SevenNet-0 (machine-learned potential) predicts that RbLuSe2 (R-3m) (+6.75% shear strain between [11-20] and [1-100]) has a strain-induced change in total energy of 9.635 meV atom⁻¹ and a shear stress σ_s of 1.526 GPa.
PBE+D3(BJ) predicts that AlBNSb (P-6m2) has a unit-cell parameter a of 3.479 Å, a c of 6.121 Å, a density of 4.493 g/cm³ and a mean NN distance of 2.008 Å.
PBE0@PBE predicts that LiInHf2O6 (R3) (uniaxial strain ε = +2% along [0001]) has a calculated E_gap of 6.48 eV.
DFT-PBE predicts that MnNiP2 (P-3m1) has a ΔE_f of -0.48 eV atom⁻¹.
MACE-MPA-0 (machine-learned potential) gives Ge5Si9 (R3m) a stiffness matrix element C44 of 40.18 GPa, a Hill-averaged Poisson ratio of 0.259, a H_V (empirical estimate) of 6.916 GPa, a longitudinal wave velocity of the polycrystalline aggregate of 6.417 km/s, a S-wave velocity of the polycrystalline material of 3.660 km/s and a Debye temperature Θ_D from the average sound velocity of 436.4 K.
r²SCAN+rVV10 gives AlB2As3 (P3m1) (biaxial ε_∥ = +0.8%, (0001) plane) an electronic density of states near the Fermi level (within about 0.4 eV) of 0.192 states/eV per atom, a strain-induced change in total energy of 2.066 meV atom⁻¹ and an average in-plane stress (tensile positive) of 2.442 GPa.
DFT-PBE predicts that ordered NaCl0.75Br0.25 (I4/mmm) (under biaxial strain of +1.5% in the (100) plane, other dimensions fixed) has a mean NN distance of 2.870 Å, a d_min(Cl–first shell) of 2.835 Å and a distance from Cl to its farthest first-shell neighbor of 2.936 Å.
DFT-PBEsol gives ordered Ta0.5Nb0.5P (Imm2) a unit-cell parameter a of 3.307 Å, a cell length b of 3.321 Å, a c of 11.30 Å, a density of 8.990 g/cm³ and a mean NN distance of 2.514 Å.
DFT-r2SCAN predicts that moganite (SiO2) (uniaxial strain ε = -1% along [001]) has a distance from Si to its farthest first-shell neighbor of 1.622 Å and a mean lateral strain ε_lat of 0.029 %.
MACE-MPA-0 (machine-learned potential) predicts that MgZnZr2O6 (R3) has a lowest optical phonon frequency at Γ (imaginary shown as negative) of 75.57 cm^-1.
DFT-PBEsol predicts that ordered Ga0.6Al0.4As (R3m) has a mean atomic volume of 22.7 Å³ per atom.
revPBE+D3(BJ) predicts that ordered Hg0.5Zn0.5S0.5Te0.5 (R3m) (under 2 GPa) has a mean atomic volume of 25.7 Å³ per atom.
DFT-PBEsol predicts that ordered Sc0.8In0.2N (C2/m) (uniaxial strain ε = -2% along [100]) has a mean atomic volume of 11.3 Å³ per atom.
DFT-PBE predicts that Fe3Co2Ni (P-3m1) has a mean atomic volume of 11.5 Å³ per atom.
GFN1-xTB (tight binding) predicts that Sn3GeSi2 (P3m1) (remark: without LO-TO splitting) has a top zone-centre optical mode of 393 cm^-1.
DFT (LDA) gives cubic SrTiO3 (Pm-3m) (-0.8% biaxial strain in the (001) plane) a strain-induced change in total energy of 2.210 meV atom⁻¹ and an average in-plane stress (tensile positive) of -3.576 GPa.
PBEsol+D3(BJ) predicts that ZnSnO2 (P4mm) (remark: without LO-TO splitting) has a top zone-centre optical mode of 538 cm^-1.
MACE-MPA-0 (machine-learned potential) predicts that In2GaAl4P7 (Imm2) has a ΔE_f of -0.47 eV atom⁻¹.
DFT-PBE predicts that ScIn2AlO6 (R3) (ε = +2% along [0001], all other strain components zero) has an effective mass of electrons of 0.31 mₑ.
SCAN gives Cr2MnAs3 (P-3m1) a total magnetic moment per atom of 1.47 μB per atom.
DFT-PBE gives In2BN3 (Cmc21) a directionally averaged hole effective mass (harmonic mean) of 0.794 mₑ.
DFT-PBEsol gives ErNi4In (F-43m) (remark: doubtful) an electronic density of states near the Fermi level (within about 0.2 eV) of 1.447 states/eV per atom and a spin polarization around the Fermi energy of -55.16 %.
DFT-r2SCAN predicts that Ti6AlSiC4 (P-6m2) (biaxial ε_∥ = +3%, (0001) plane) has a strain-induced change in total energy of 26.54 meV atom⁻¹ and an average in-plane stress (tensile positive) of 11.22 GPa.
GFN1-xTB (tight binding) predicts that wurtzite GaP (P63mc) (uniaxial strain ε = -0.5% along [11-20]) (remark: without LO-TO splitting) has a top zone-centre optical mode of 314 cm^-1. In experiments on unstrained GaP (F-43m), the highest zone-centre phonon is 366 cm⁻¹ (300 K, infrared reflectivity).
DFT-PBEsol predicts that Li3Bi (P63/mmc) (uniaxial strain ε = +0.8% along [11-20]) has a c of 8.426 Å, a density of 4.621 g/cm³, a mean NN distance of 2.738 Å, a d_min(Li–first shell) of 2.738 Å, a distance from Li to its farthest first-shell neighbor of 3.122 Å and a mean lateral strain ε_lat of -0.090 %. In experiments on unstrained Li3Bi (Fm-3m), the density is 5.03 g/cm³ (X-ray density).
DFT-PBE gives Cd2MnZnTe4 (Cm) (uniaxial strain ε = +2% along [100]) a mean atomic volume of 34.1 Å³ per atom.
MS2 predicts that rock-salt LaTe (Fm-3m) has a mean atomic volume of 33.2 Å³ per atom. Experiment gives it a volume of 33.32 Å³/atom (diffraction).
BLYP predicts that Cd3HgZn2Te6 (P3m1) (under 3 GPa) has an effective mass of electrons of 0.06 mₑ.
DFT-PBEsol gives Fe3Pt2Pd3Cu4 (P2/m) (remark: not the ground state) a total magnetic moment per atom of 0.94 μB per atom.
DFT-PBEsol predicts that ordered Mg0.5Cd0.25Zn0.25O (C2/m) (biaxial ε_∥ = +2%, (100) plane) has a distance from Mg to its farthest first-shell neighbor of 2.246 Å and a relative change in the (100) interplanar spacing of -1.494 %.
DFT-PBE predicts that Rb2SeCl3I3 (R3m) has a calculated minimum direct band gap of 1.463 eV.
revTPSS predicts that dhcp Mg (P63/mmc) has a mean atomic volume of 22.7 Å³ per atom.